Simulation summary

* Tl₄PtNiH₄ in P4/mmm, no. 123: PBEsol volume 15.8 Å³ per atom
* zinc-blende germanium carbide, ε_[111] = +3.6%, uniaxial: HSE06+D3(BJ)-ATM theoretical band gap 2.27 eV
* La₂ScGaO₆ in P4/mmm, no. 123: MACE-MPA-0 (machine-learned potential) volume 12.7 Å³ per atom
* W4SSe7 in P3m1, +1% biaxial strain in the (0001) plane: GFN1-xTB (tight binding) energy relative to the unstrained cell 2.397 meV/atom, mean in-plane stress, positive in tension 2.010 GPa
* niobium subcarbide (Nb₂C) in P-3m1, no. 164, ε_[11-20] = -0.75%, uniaxial: PBE volume 14.1 Å³ per atom
* nickel disilicide (NiSi₂) in Fm-3m, no. 225: BLYP volume 14.3 Å³ per atom [experiment: volume 13.17 Å³/atom (diffraction)]
* SnSiO4 in P2, -0.8% biaxial strain in the (100) plane: r2SCAN theoretical band gap 2.81 eV
* HfSnSi2O8 in I-4m2, +3% shear strain between [100] and [001]: PBE energy relative to the unstrained cell 2.844 meV/atom, shear stress 2.742 GPa